Computed values

At the PBE+D3(BJ) level, chalcopyrite CdSnAs2 [I-42d] shows a calculated electronic band gap of 0.00 eV. As measured, CdSnAs2 (I-42d) has a band gap of 0.26 eV.

At the DFT (PBE) level, IrIn [Pm-3m] (+2% biaxial strain in the (001) plane) shows a calculated electronic band gap of 0.00 eV.